Calculated properties

Calculations on TaW2MoP4 (tantalum tungsten molybdenum phosphide) (P-6m2, hexagonal) with PBEsol yield a volume of 15 Å³/atom.
With r2SCAN+D4, we obtain for Na3Bi (trisodium bismuthide) (P-3c1, trigonal) a volume of 30 Å³/atom.
Calculations on Li6Be3SiGe2 (Imm2, orthorhombic) with PBEsol yield a volume of 12 Å³/atom.
Calculations on double perovskite MgLa2PtO6 with r2SCAN yield a volume of 12 Å³/atom.
Calculations on Sr5N2SeS (Cm, monoclinic) with HSE06 yield a volume of 26 Å³/atom.
Calculations on intermetallic RhNi3Ag2 (P1, triclinic) with r2SCAN (remark: doubtful) yield a volume of 13 Å³/atom.
With r2SCAN+D3(BJ), we obtain for ordered In0.5Ga0.5Te (P-3m1, trigonal) a volume of 33 Å³/atom.
With r2SCAN, we obtain for IrO2 (iridium dioxide) (Pa-3, cubic) a volume of 10 Å³/atom. In experiments on IrO2 (P42/mnm), the volume is 10.68 Å³/atom (diffraction).
Calculations on LaScPt2O8 (lanthanum scandium platinum oxide) (P-1, triclinic) with r2SCAN yield a volume of 14 Å³/atom.
With r2SCAN, we obtain for Tl2HgSiSe4 (I-42m, tetragonal) a volume of 28 Å³/atom.
Calculations on Ag2CuNTe4 (P-421m, tetragonal) with HSE06 yield a volume of 26 Å³/atom.
With r2SCAN, we obtain for L10 VIr a volume of 14 Å³/atom. Experimentally, it has a volume of 13.79 Å³/atom (diffraction).